Calculated properties

compound & space group & case & theory & remark & result & measured \\
\hline
monoclinic Cu$_4$MgZnGe$_2$O$_8$ & P2/m, no. 10 & temperature: 300 & DFT (r2SCAN) & - & largest eigenvalue of κ$_{lat}$ (r2SCAN, phonon BTE, T = 300 K) 22.95 W/m·K; average lattice thermal conductivity κ$_L$ at room temperature without isotope scattering (Boltzmann transport equation, r2SCAN) 15.38 W/m·K; Γ$_{4ph}$/Γ$_{total}$ of heat-carrying phonons at room temperature (r2SCAN, BTE) 14.0 %; phonon MFP at 50% of cumulative κ$_L$ at room temperature from the Boltzmann transport equation with r2SCAN 145.7 nm; r2SCAN-BTE κ$_l$ ∥ a at room temperature 11.05 W/m·K; b-axis lattice thermal conductivity at room temperature from the Boltzmann transport equation with r2SCAN 11.38 W/m·K & - \\
B1 aluminum nitride & - & - & r²SCAN+rVV10 & - & largest eigenvalue of κ$_{lat}$ (r2SCAN, phonon BTE, T = 300 K) 79.38 W/m·K & - \\
rhombohedral gallium aluminum nitride GaAlN$_2$ & R3m, no. 160 & temperature: 300 & DFT (r2SCAN) & - & largest eigenvalue of κ$_{lat}$ (r2SCAN, phonon BTE, T = 300 K) 171.53 W/m·K; average lattice thermal conductivity κ$_L$ at room temperature without isotope scattering (Boltzmann transport equation, r2SCAN) 165.36 W/m·K; Γ$_{4ph}$/Γ$_{total}$ of heat-carrying phonons at room temperature (r2SCAN, BTE) 2.0 %; phonon MFP at 50% of cumulative κ$_L$ at room temperature from the Boltzmann transport equation with r2SCAN 247.3 nm; r2SCAN-BTE κ$_l$ ∥ a at room temperature 171.53 W/m·K; b-axis lattice thermal conductivity at room temperature from the Boltzmann transport equation with r2SCAN 171.53 W/m·K & - \\
triclinic LiCuAsP$_3$ & P-1, no. 2 & temperature: 300 & r²SCAN+rVV10 & - & largest eigenvalue of κ$_{lat}$ (r2SCAN, phonon BTE, T = 300 K) 8.59 W/m·K; average lattice thermal conductivity κ$_L$ at room temperature without isotope scattering (Boltzmann transport equation, r2SCAN) 6.72 W/m·K; Γ$_{4ph}$/Γ$_{total}$ of heat-carrying phonons at room temperature (r2SCAN, BTE) 7.2 %; phonon MFP at 50% of cumulative κ$_L$ at room temperature from the Boltzmann transport equation with r2SCAN 101.6 nm; r2SCAN-BTE κ$_l$ ∥ a at room temperature 6.46 W/m·K; b-axis lattice thermal conductivity at room temperature from the Boltzmann transport equation with r2SCAN 7.14 W/m·K & - \\
tetragonal strontium lanthanum aluminum oxide SrLa$_2$Al$_2$O$_7$ & I4mm, no. 107 & temperature: 300 & DFT (r2SCAN) & - & largest eigenvalue of κ$_{lat}$ (r2SCAN, phonon BTE, T = 300 K) 9.47 W/m·K; average lattice thermal conductivity κ$_L$ at room temperature without isotope scattering (Boltzmann transport equation, r2SCAN) 8.08 W/m·K; Γ$_{4ph}$/Γ$_{total}$ of heat-carrying phonons at room temperature (r2SCAN, BTE) 7.0 %; phonon MFP at 50% of cumulative κ$_L$ at room temperature from the Boltzmann transport equation with r2SCAN 32.5 nm; r2SCAN-BTE κ$_l$ ∥ a at room temperature 9.47 W/m·K; b-axis lattice thermal conductivity at room temperature from the Boltzmann transport equation with r2SCAN 9.47 W/m·K & - \\
orthorhombic AlSiCN & Pmn2$_1$, no. 31 & temperature: 300, grain: 20 & DFT (r2SCAN) & - & largest eigenvalue of κ$_{lat}$ (r2SCAN, phonon BTE, T = 300 K) 294.85 W/m·K; average lattice thermal conductivity κ$_L$ at room temperature without isotope scattering (Boltzmann transport equation, r2SCAN) 261.68 W/m·K; Γ$_{4ph}$/Γ$_{total}$ of heat-carrying phonons at room temperature (r2SCAN, BTE) 1.5 %; phonon MFP at 50% of cumulative κ$_L$ at room temperature from the Boltzmann transport equation with r2SCAN 457.3 nm; r2SCAN-BTE κ$_l$ ∥ a at room temperature 294.85 W/m·K; b-axis lattice thermal conductivity at room temperature from the Boltzmann transport equation with r2SCAN 235.44 W/m·K & - \\
wurtz-stannite Cu$_2$CdSiS$_4$ & - & - & DFT (r2SCAN) & - & largest eigenvalue of κ$_{lat}$ (r2SCAN, phonon BTE, T = 300 K) 4.25 W/m·K & - \\
monoclinic magnesium cadmium antimonide MgCdSb$_2$ & P2$_1$/c, no. 14 & temperature: 300 & r²SCAN+rVV10 & - & largest eigenvalue of κ$_{lat}$ (r2SCAN, phonon BTE, T = 300 K) 1.77 W/m·K; average lattice thermal conductivity κ$_L$ at room temperature without isotope scattering (Boltzmann transport equation, r2SCAN) 1.63 W/m·K; Γ$_{4ph}$/Γ$_{total}$ of heat-carrying phonons at room temperature (r2SCAN, BTE) 10.4 %; phonon MFP at 50% of cumulative κ$_L$ at room temperature from the Boltzmann transport equation with r2SCAN 92.3 nm; r2SCAN-BTE κ$_l$ ∥ a at room temperature 1.72 W/m·K; b-axis lattice thermal conductivity at room temperature from the Boltzmann transport equation with r2SCAN 1.50 W/m·K & - \\
wurtzite zinc(II) oxide & - & temperature: 300 & DFT (r2SCAN) & - & largest eigenvalue of κ$_{lat}$ (r2SCAN, phonon BTE, T = 300 K) 53.11 W/m·K; average lattice thermal conductivity κ$_L$ at room temperature without isotope scattering (Boltzmann transport equation, r2SCAN) 53.21 W/m·K; Γ$_{4ph}$/Γ$_{total}$ of heat-carrying phonons at room temperature (r2SCAN, BTE) 14.4 %; phonon MFP at 50% of cumulative κ$_L$ at room temperature from the Boltzmann transport equation with r2SCAN 121.2 nm; r2SCAN-BTE κ$_l$ ∥ a at room temperature 45.52 W/m·K; b-axis lattice thermal conductivity at room temperature from the Boltzmann transport equation with r2SCAN 45.52 W/m·K & thermal conductivity 60 W/(m K) (wurtzite, in the basal plane) \\
orthorhombic hafnium zirconium oxide Hf$_2$ZrO$_6$ & Imma, no. 74 & temperature: 300 & DFT (r2SCAN) & - & largest eigenvalue of κ$_{lat}$ (r2SCAN, phonon BTE, T = 300 K) 15.49 W/m·K; average lattice thermal conductivity κ$_L$ at room temperature without isotope scattering (Boltzmann transport equation, r2SCAN) 12.06 W/m·K; Γ$_{4ph}$/Γ$_{total}$ of heat-carrying phonons at room temperature (r2SCAN, BTE) 7.9 %; phonon MFP at 50% of cumulative κ$_L$ at room temperature from the Boltzmann transport equation with r2SCAN 36.0 nm; r2SCAN-BTE κ$_l$ ∥ a at room temperature 14.95 W/m·K; b-axis lattice thermal conductivity at room temperature from the Boltzmann transport equation with r2SCAN 15.49 W/m·K & - \\
monoclinic Sb$_2$OSe$_2$ & C2/m, no. 12 & - & r²SCAN+rVV10 & - & largest eigenvalue of κ$_{lat}$ (r2SCAN, phonon BTE, T = 300 K) 4.56 W/m·K & - \\
hexagonal indium(III) nitride & - & temperature: 300, grain: 20 & r²SCAN+rVV10 & without scattering by electrons & largest eigenvalue of κ$_{lat}$ (r2SCAN, phonon BTE, T = 300 K) 126.51 W/m·K; average lattice thermal conductivity κ$_L$ at room temperature without isotope scattering (Boltzmann transport equation, r2SCAN) 119.11 W/m·K; r2SCAN-BTE κ$_l$ ∥ a at room temperature 113.36 W/m·K; b-axis lattice thermal conductivity at room temperature from the Boltzmann transport equation with r2SCAN 113.36 W/m·K; κ$_{ph}$ ∥ c (300 K, BTE, r2SCAN) 126.51 W/m·K & thermal conductivity 1 W/(cm K) (wurtzite, 300 K), thermal conductivity 120 W/(m K) (295 K) \\
orthorhombic lithium metasilicate & Cmc2$_1$, no. 36 & temperature: 300 & DFT (r2SCAN) & - & largest eigenvalue of κ$_{lat}$ (r2SCAN, phonon BTE, T = 300 K) 15.78 W/m·K; average lattice thermal conductivity κ$_L$ at room temperature without isotope scattering (Boltzmann transport equation, r2SCAN) 13.44 W/m·K; Γ$_{4ph}$/Γ$_{total}$ of heat-carrying phonons at room temperature (r2SCAN, BTE) 6.9 %; phonon MFP at 50% of cumulative κ$_L$ at room temperature from the Boltzmann transport equation with r2SCAN 46.3 nm; r2SCAN-BTE κ$_l$ ∥ a at room temperature 11.22 W/m·K; b-axis lattice thermal conductivity at room temperature from the Boltzmann transport equation with r2SCAN 12.77 W/m·K & - \\
hexagonal sodium metaaluminate & P6$_3$/mmc, no. 194 & temperature: 300, grain: 20 & DFT (r2SCAN) & - & largest eigenvalue of κ$_{lat}$ (r2SCAN, phonon BTE, T = 300 K) 26.18 W/m·K; average lattice thermal conductivity κ$_L$ at room temperature without isotope scattering (Boltzmann transport equation, r2SCAN) 21.87 W/m·K; Γ$_{4ph}$/Γ$_{total}$ of heat-carrying phonons at room temperature (r2SCAN, BTE) 6.0 %; phonon MFP at 50% of cumulative κ$_L$ at room temperature from the Boltzmann transport equation with r2SCAN 12.9 nm; r2SCAN-BTE κ$_l$ ∥ a at room temperature 26.18 W/m·K; b-axis lattice thermal conductivity at room temperature from the Boltzmann transport equation with r2SCAN 26.18 W/m·K & - \\
tetragonal B$_2$AsP & I-42d, no. 122 & - & DFT (r2SCAN) & - & largest eigenvalue of κ$_{lat}$ (r2SCAN, phonon BTE, T = 300 K) 263.17 W/m·K; lattice thermal conductivity enhancement on isotopic purification at room temperature (r2SCAN) 4.3 % & - \\
monoclinic gallium aluminum fluoride GaAlF$_6$ & C2/m, no. 12 & - & DFT (r2SCAN) & - & largest eigenvalue of κ$_{lat}$ (r2SCAN, phonon BTE, T = 300 K) 7.24 W/m·K & - \\
tetragonal yttrium protactinium oxide YPaO$_4$ & I4$_1$/amd, no. 141 & temperature: 300 & DFT (r2SCAN) & - & largest eigenvalue of κ$_{lat}$ (r2SCAN, phonon BTE, T = 300 K) 9.63 W/m·K; average lattice thermal conductivity κ$_L$ at room temperature without isotope scattering (Boltzmann transport equation, r2SCAN) 9.33 W/m·K; Γ$_{4ph}$/Γ$_{total}$ of heat-carrying phonons at room temperature (r2SCAN, BTE) 3.3 %; phonon MFP at 50% of cumulative κ$_L$ at room temperature from the Boltzmann transport equation with r2SCAN 22.8 nm; r2SCAN-BTE κ$_l$ ∥ a at room temperature 9.17 W/m·K; b-axis lattice thermal conductivity at room temperature from the Boltzmann transport equation with r2SCAN 9.17 W/m·K & - \\
tetragonal hafnium orthosilicate & I4$_1$/amd, no. 141 & temperature: 300 & DFT (r2SCAN) & - & largest eigenvalue of κ$_{lat}$ (r2SCAN, phonon BTE, T = 300 K) 22.20 W/m·K; average lattice thermal conductivity κ$_L$ at room temperature without isotope scattering (Boltzmann transport equation, r2SCAN) 20.43 W/m·K; Γ$_{4ph}$/Γ$_{total}$ of heat-carrying phonons at room temperature (r2SCAN, BTE) 3.3 %; phonon MFP at 50% of cumulative κ$_L$ at room temperature from the Boltzmann transport equation with r2SCAN 89.1 nm; r2SCAN-BTE κ$_l$ ∥ a at room temperature 19.33 W/m·K; b-axis lattice thermal conductivity at room temperature from the Boltzmann transport equation with r2SCAN 19.33 W/m·K & thermal conductivity 13.3 W/(m K) (polycrystal, 97.6% dense, 303 K, laser flash and hot disk) \\
rhombohedral W$_3$MoTe$_2$Se$_6$ & R3m, no. 160 & temperature: 300 & r²SCAN+rVV10 & - & largest eigenvalue of κ$_{lat}$ (r2SCAN, phonon BTE, T = 300 K) 27.09 W/m·K; average lattice thermal conductivity κ$_L$ at room temperature without isotope scattering (Boltzmann transport equation, r2SCAN) 19.27 W/m·K; Γ$_{4ph}$/Γ$_{total}$ of heat-carrying phonons at room temperature (r2SCAN, BTE) 2.0 %; phonon MFP at 50% of cumulative κ$_L$ at room temperature from the Boltzmann transport equation with r2SCAN 143.7 nm; r2SCAN-BTE κ$_l$ ∥ a at room temperature 27.09 W/m·K; b-axis lattice thermal conductivity at room temperature from the Boltzmann transport equation with r2SCAN 27.09 W/m·K & - \\
2H-tungsten telluride & - & temperature: 300 & r²SCAN+rVV10 & - & largest eigenvalue of κ$_{lat}$ (r2SCAN, phonon BTE, T = 300 K) 26.14 W/m·K; average lattice thermal conductivity κ$_L$ at room temperature without isotope scattering (Boltzmann transport equation, r2SCAN) 18.73 W/m·K; Γ$_{4ph}$/Γ$_{total}$ of heat-carrying phonons at room temperature (r2SCAN, BTE) 3.5 %; phonon MFP at 50% of cumulative κ$_L$ at room temperature from the Boltzmann transport equation with r2SCAN 121.8 nm; r2SCAN-BTE κ$_l$ ∥ a at room temperature 26.14 W/m·K; b-axis lattice thermal conductivity at room temperature from the Boltzmann transport equation with r2SCAN 26.14 W/m·K & - \\
rhombohedral NaLaFe$_6$Pt$_2$Sb$_{24}$ & R-3, no. 148 & temperature: 300 & DFT (r2SCAN) & - & largest eigenvalue of κ$_{lat}$ (r2SCAN, phonon BTE, T = 300 K) 3.16 W/m·K; average lattice thermal conductivity κ$_L$ at room temperature without isotope scattering (Boltzmann transport equation, r2SCAN) 3.15 W/m·K; Γ$_{4ph}$/Γ$_{total}$ of heat-carrying phonons at room temperature (r2SCAN, BTE) 11.0 %; phonon MFP at 50% of cumulative κ$_L$ at room temperature from the Boltzmann transport equation with r2SCAN 78.9 nm; r2SCAN-BTE κ$_l$ ∥ a at room temperature 3.12 W/m·K; b-axis lattice thermal conductivity at room temperature from the Boltzmann transport equation with r2SCAN 3.12 W/m·K & - \\
orthorhombic ZnGeN2 & Pna21 & temperature: 300 & DFT (r2SCAN) & - & largest eigenvalue of κ$_{lat}$ (r2SCAN, phonon BTE, T = 300 K) 66.59 W/m·K; average lattice thermal conductivity κ$_L$ at room temperature without isotope scattering (Boltzmann transport equation, r2SCAN) 68.52 W/m·K; Γ$_{4ph}$/Γ$_{total}$ of heat-carrying phonons at room temperature (r2SCAN, BTE) 3.7 %; phonon MFP at 50% of cumulative κ$_L$ at room temperature from the Boltzmann transport equation with r2SCAN 465.0 nm; r2SCAN-BTE κ$_l$ ∥ a at room temperature 60.06 W/m·K; b-axis lattice thermal conductivity at room temperature from the Boltzmann transport equation with r2SCAN 63.89 W/m·K & - \\
CaHfNi2Sb2 & P-4m2 & temperature: 300 & DFT (r2SCAN) & - & largest eigenvalue of κ$_{lat}$ (r2SCAN, phonon BTE, T = 300 K) 6.20 W/m·K; average lattice thermal conductivity κ$_L$ at room temperature without isotope scattering (Boltzmann transport equation, r2SCAN) 5.94 W/m·K; Γ$_{4ph}$/Γ$_{total}$ of heat-carrying phonons at room temperature (r2SCAN, BTE) 4.7 %; phonon MFP at 50% of cumulative κ$_L$ at room temperature from the Boltzmann transport equation with r2SCAN 26.8 nm; r2SCAN-BTE κ$_l$ ∥ a at room temperature 6.20 W/m·K; b-axis lattice thermal conductivity at room temperature from the Boltzmann transport equation with r2SCAN 6.20 W/m·K & - \\
CoSc(BO3)2 & R-3 & temperature: 300 & DFT (r2SCAN) & - & largest eigenvalue of κ$_{lat}$ (r2SCAN, phonon BTE, T = 300 K) 28.57 W/m·K; average lattice thermal conductivity κ$_L$ at room temperature without isotope scattering (Boltzmann transport equation, r2SCAN) 26.06 W/m·K; Γ$_{4ph}$/Γ$_{total}$ of heat-carrying phonons at room temperature (r2SCAN, BTE) 2.7 %; phonon MFP at 50% of cumulative κ$_L$ at room temperature from the Boltzmann transport equation with r2SCAN 62.6 nm; r2SCAN-BTE κ$_l$ ∥ a at room temperature 28.57 W/m·K; b-axis lattice thermal conductivity at room temperature from the Boltzmann transport equation with r2SCAN 28.57 W/m·K & - \\